Simulation summary

Formula & Space group & System & Functional & Remark & Volume [A^3/atom] & experiment \\
\hline
Sb$_{2}$SeTe$_{2}$ & R3m & - & PBE+D3(BJ) & - & 29.5 & Sb2SeTe2 (R-3m): volume 30.32 Å³/atom (302 K, diffraction) \\
ZnSn3O4 & I4mm & +1% uniaxial strain along [001] & SevenNet-l3i5+D3(BJ) (machine-learned potential) & - & 17.5 & - \\
Ba2TiSnO6 & P4/mmm & +1.5% biaxial strain in the (001) plane & rigid-ion Morse (force field) & - & 13.7 & - \\
TaNbO$_{5}$ & Cm & - & PBE & - & 18.3 & - \\
MnFeCo2 & P2/m & -1.2% biaxial strain in the (010) plane & PBEsol & - & 10.8 & - \\
Sr$_{2}$HfTiO$_{6}$ & P4/mmm & biaxial ε$_{∥}$ = -1.6%, (001) plane & PBEsol & - & 12.5 & - \\
L10 NiFe & - & biaxial ε$_{∥}$ = +1%, (001) plane & PBE & - & 11.6 & unstrained NiFe (P4/mmm): volume 11.49 Å³/atom (diffraction) \\
CaMgMn$_{2}$Bi$_{4}$ & Pmm2 & pressure: 4 GPa & LDA & doubtful: the cell isn't fully relaxed & 22.8 & - \\
Ta2NbC3 & P-6 & - & revPBE & - & 12.4 & - \\
germanium nitride (Ge$_{3}$N$_{4}$) & I$\bar{4}$3d & biaxial ε$_{∥}$ = -0.75%, (110) plane & PBE & - & 11.5 & - \\
YInAlN$_{3}$ & Imm2 & pressure: 8 GPa & r2SCAN & - & 11.5 & - \\
CuAl3 & C2/m & - & EAM (force field) & - & 15.5 & - \\
Al3P2As & P-3m1 & +2% biaxial strain in the (0001) plane & MACE-MPA-0 (machine-learned potential) & - & 17.2 & - \\
Mg$_{3}$ZnO$_{4}$ & P$\bar{6}$m2 & - & rigid-ion Morse (force field) & - & 11.2 & - \\
HfZrSe2Te2 & P2/m & +1.2% uniaxial strain along [001] & rVV10 & - & 29.1 & - \\
SrPd$_{2}$Sb$_{2}$ & I4/mmm & pressure: 8 GPa & PBE & - & 22.5 & - \\
W$_{2}$Mo$_{2}$S$_{3}$Se$_{5}$ & P3m1 & biaxial ε$_{∥}$ = +0.8%, (0001) plane & PBE+D3(BJ) & - & 19.1 & - \\
cubic lanthanum ferrite & - & - & MACE-MPA-0 (machine-learned potential) & - & 12.3 & LaFeO3 (Pnma): volume 12.14 Å³/atom (275 K, diffraction) \\
B2NP & P3m1 & +1% uniaxial strain along [1-100] & BLYP & - & 9.2 & - \\
Hf$_{2}$Zr$_{3}$VN$_{6}$ & C2 & uniaxial strain ε = +3% along [010] & MACE-MPA-0 (machine-learned potential) & - & 11.7 & - \\
InAlBi$_{2}$ & Pmmm & - & PBE & - & 28.5 & - \\
bcc tungsten & - & - & GFN1-xTB (tight binding) & - & 17.1 & volume 15.85 Å³/atom (298 K, diffraction) \\
orthorhombic nickel monosilicide & Pnma & biaxial ε$_{∥}$ = -1%, (010) plane & PBEsol & - & 11.7 & unstrained NiSi (Pnma): volume 12.15 Å³/atom (diffraction) \\
MoP & P63/mmc & +2% biaxial strain in the (0001) plane & LDA & - & 14.4 & unstrained MoP (P-6m2): volume 14.35 Å³/atom (diffraction) \\
tetragonal BaTiO3 & P4mm & +1% biaxial strain in the (001) plane & PBE & - & 13.5 & unstrained BaTiO3 (P4mm): volume 12.86 Å³/atom (diffraction) \\
GaAlO$_{3}$ & Cm & pressure: 5 GPa & PET-OMat-S (machine-learned potential) & - & 10.0 & - \\
Mg$_{2}$CdZnO$_{4}$ & P3m1 & ordered, space group P3m1, 40% unlike pairs & r2SCAN & - & 12.9 & - \\
wurtzite SiGe & P63mc & -0.75% uniaxial strain along [1-100] & PW91 & - & 21.9 & - \\
SrCaTe$_{2}$ & P4/mmm & - & rVV10 & - & 35.4 & - \\
Ti$_{3}$NbO$_{8}$ & P2/m & biaxial ε$_{∥}$ = -3%, (100) plane & SevenNet-l3i5 (machine-learned potential) & - & 10.8 & - \\
PbZnTe$_{2}$ & I4/mcm & - & PBEsol & - & 27.2 & - \\
zirconium nitride (ZrN) & P6$_{3}$/mmc & - & PBE & - & 12.6 & ZrN (Fm-3m): volume 11.99 Å³/atom (diffraction) \\